Computed values

ordered IrGa₀.₇₅Al₀.₂₅ [#123]
functional: r²SCAN
shear modulus G: 77 GPa
Young's modulus (Y): 210 GPa

Ba₂CeGeO₆ [#225]
functional: GGA-PBEsol
shear modulus G: 74 GPa
Young's modulus (Y): 191 GPa

Bi₈Fe₅Cr₃O₂₄ [#1]
functional: r2SCAN+U
shear modulus G: 68 GPa
Young's modulus (Y): 170 GPa

Sc₂Ti₅O₁₃ [#2]
functional: r²SCAN
shear modulus G: 97 GPa
Young's modulus (Y): 248 GPa

Li3GeSb3Te7 [P3m1]
functional: r²SCAN
shear modulus G: 9 GPa
Young's modulus (Y): 25 GPa

Sc₅O₇ [#12]
functional: r²SCAN
shear modulus G: 94 GPa
Young's modulus (Y): 242 GPa

NdCrOSe₂ [#12]
functional: r²SCAN
shear modulus G: 55 GPa
Young's modulus (Y): 139 GPa

AlGeSe [#166]
functional: r2SCAN+rVV10
shear modulus G: 23 GPa
Young's modulus (Y): 57 GPa

BiCuO₂ [#166]
functional: r2SCAN+U
shear modulus G: 21 GPa
Young's modulus (Y): 59 GPa

Cd6InSb4I3 [I-4m2]
functional: r2SCAN+rVV10
shear modulus G: 11 GPa
Young's modulus (Y): 30 GPa

ZnTe (zinc telluride) [#63]
functional: r2SCAN+rVV10
shear modulus G: 23 GPa
Young's modulus (Y): 57 GPa
experiment: ZnTe (F-43m): shear modulus 23.4 GPa, Young's modulus 61.1 GPa

KF (potassium fluoride) [#194]
functional: r²SCAN
shear modulus G: 17 GPa
Young's modulus (Y): 45 GPa
experiment: KF (Fm-3m): shear modulus 16 GPa, Young's modulus 41 GPa

CaCo₂O₄ [#59]
functional: r2SCAN+U
shear modulus G: 79 GPa
Young's modulus (Y): 204 GPa

NiB [Cmcm]
functional: r²SCAN
shear modulus G: 121 GPa
Young's modulus (Y): 317 GPa

Lu₄Sb₃Se [#65]
functional: r²SCAN
shear modulus G: 46 GPa
Young's modulus (Y): 114 GPa

AuScTe [#129]
functional: r²SCAN
shear modulus G: 19 GPa
Young's modulus (Y): 54 GPa

NiMn₂GeO₆ [#146]
functional: r2SCAN+U
shear modulus G: 87 GPa
Young's modulus (Y): 227 GPa

BaSc4O6 [Cmcm]
functional: r²SCAN
shear modulus G: 80 GPa
Young's modulus (Y): 205 GPa

RhPd₂Sn₄ [#166]
functional: r²SCAN
shear modulus G: 37 GPa
Young's modulus (Y): 100 GPa

rock-salt RbH [Fm-3m]
functional: r²SCAN
shear modulus G: 9 GPa
Young's modulus (Y): 21 GPa

CdSnO₃ (cadmium metastannate) [#62]
functional: r²SCAN
shear modulus G: 83 GPa
Young's modulus (Y): 216 GPa

Zr₃Si₄Se [#59]
functional: r²SCAN
shear modulus G: 89 GPa
Young's modulus (Y): 215 GPa

RhGa₆ [#15]
functional: r²SCAN
shear modulus G: 27 GPa
Young's modulus (Y): 74 GPa

SnO₂ (tin dioxide) [#227]
functional: r2SCAN+rVV10
shear modulus G: 15 GPa
Young's modulus (Y): 43 GPa
experiment: SnO2 (P42/mnm): Young's modulus 263 GPa (298 K); SnO2 (rutile, P42/mnm): shear modulus 101.8 GPa